According to hybrid DFT (HSE06), tetragonal Co2Fe8GeSn (I4/mmm) has a magnetic moment per atom of 2.28 μ_B/atom. According to MS1, tetrataenite (FeNi) (shear strain of +1.2% between the [001] and [100] directions) has a magnetic moment per atom of 1.71 μ_B/atom. Measurements on unstrained FeNi (alloy, Fm-3m) find a saturation moment per atom of 1.64 μB (magnetic induction). At the WC level, cubic CoFeSiTi (F-43m) ((001) in-plane biaxial strain of +1.5%, no out-of-plane cell relaxation) shows a magnetic moment per atom of 0.25 μ_B/atom. Experiment gives unstrained CoFeSiTi (F-43m) a saturation moment per atom of 0.3108 μB (magnetometry). At the MS-PBEl level, rhombohedral HfMoO6Ta2 (R3) shows a magnetic moment per atom of 0.00 μ_B/atom. According to DFT-LDA, D019 Co3Mo has a magnetic moment per atom of 0.12 μ_B/atom. According to vdW-DF2, tetragonal AgPd5V2 (I4/mmm) (in the V2NiPd5 lattice) has a magnetic moment per atom of 0.44 μ_B/atom. According to DFT (PBEsol), Fr2MoOBr5 (I4mm) (on the lattice of Fr2MoOCl5) has a magnetic moment per atom of 0.11 μ_B/atom. According to DFT (PBEsol), cubic AuCuDy2 (Fm-3m) (shear strain of +4.5% between the [110] and [001] directions) has a magnetic moment per atom of 2.36 μ_B/atom. At the hybrid DFT (HSE06) level, CoNi3 (R-3m) (+1.6% biaxial strain in the (0001) plane) shows a magnetic moment per atom of 1.18 μ_B/atom. In experiments on unstrained Co0.25Ni0.75 (alloy, fcc, Fm-3m), the saturation moment per atom is 0.876 μB (298 K). At the HISS level, trigonal Br6InNiV (P312) (remark: not the ground state) shows a magnetic moment per atom of 0.45 μ_B/atom. At the DFT (PBEsol) level, rhombohedral Fe3VZr2 (R-3m) (at a pressure of 16 GPa) shows a magnetic moment per atom of 0.21 μ_B/atom. According to hybrid DFT (HSE06), trigonal Ba3Bi2FeO9 (P-3m1) (at a pressure of 6 GPa) has a magnetic moment per atom of 0.31 μ_B/atom. At the DFT (PBEsol) level, tetragonal CuF5Fr2 (P4/mmm) shows a magnetic moment per atom of 0.11 μ_B/atom. According to r2SCAN+rVV10, monoclinic CrFe2I6 (C2/m) has a magnetic moment per atom of 1.30 μ_B/atom. According to DFT (PBEsol), tetragonal CoFe3Sn8 (P422) (remark: not the ground state; doubtful: the cell isn't fully relaxed) has a magnetic moment per atom of 0.29 μ_B/atom. According to rVV10, trigonal Br6VZr (P-31m) (at a pressure of 4.5 GPa) has a magnetic moment per atom of 0.00 μ_B/atom. At the rev-vdW-DF2 level, hexagonal FeTe (P63/mmc) shows a magnetic moment per atom of 1.12 μ_B/atom. According to DFT (PBEsol), Fe2Co (I4/mmm) (at 12 GPa) has a magnetic moment per atom of 2.25 μ_B/atom. At the DFT (r2SCAN) level, cubic GaMn2Ti (Fm-3m) ((001) in-plane biaxial strain of +2.4%, no out-of-plane cell relaxation) (remark: doubtful) shows a magnetic moment per atom of 1.26 μ_B/atom. At the DFT (PBEsol) level, hexagonal AuEuGe (P-6m2) shows a magnetic moment per atom of 2.28 μ_B/atom. At the DFT (r2SCAN) level, CaMn2Sb2 (P21/m) (remark: doubtful: it relaxed to a cell whose proportions differ from the given one's by over 8%) shows a magnetic moment per atom of 1.68 μ_B/atom. According to DFT (r2SCAN), cubic Ba2GdO6Ta (Fm-3m) (in the Ba2ScTaO6 lattice) has a magnetic moment per atom of 0.70 μ_B/atom. According to r2SCAN+D3(BJ), orthorhombic CuO2SSi (Pmc21) (at a pressure of 1 GPa) (remark: doubtful: the k-mesh, or the interpolation on it, may be too coarse) has a magnetic moment per atom of 0.08 μ_B/atom. At the WC level, Cs2CuF6K double perovskite shows a magnetic moment per atom of 0.20 μ_B/atom. At the DFT (r2SCAN) level, Fr2Mn2BrCl5 (Amm2) (+0.8% uniaxial strain along [100]) (remark: not the ground state) shows a magnetic moment per atom of 1.00 μ_B/atom. At the hybrid DFT (HSE06) level, rhombohedral Hf2IrMn3 (R-3m) (-3% (11-20) biaxial strain) (remark: not the ground state) shows a magnetic moment per atom of 1.38 μ_B/atom. According to r2SCAN+D3(BJ), trigonal Au9HfTi2 (P-3m1) has a magnetic moment per atom of 0.35 μ_B/atom. At the hybrid DFT (HSE06) level, hexagonal VZn2 (P6/mmm) (in the VCu2 lattice) shows a magnetic moment per atom of 0.89 μ_B/atom. According to DFT (r2SCAN), monoclinic CsI6V (C2/m) (remark: doubtful: it relaxed to a cell whose proportions differ from the given one's by over 8%) has a magnetic moment per atom of 0.28 μ_B/atom. At the hybrid DFT (HSE06) level, Co4Ti3Fe (Im-3m) shows a magnetic moment per atom of 0.98 μ_B/atom. At the DFT-LDA level, monoclinic F6MoSr (C2/m) (-0.75% (100) biaxial strain) shows a magnetic moment per atom of 0.25 μ_B/atom. At the DFT (r2SCAN) level, B2 MnNi (Pm-3m) (uniaxially strained by +3% along [111]) shows a magnetic moment per atom of 2.42 μ_B/atom.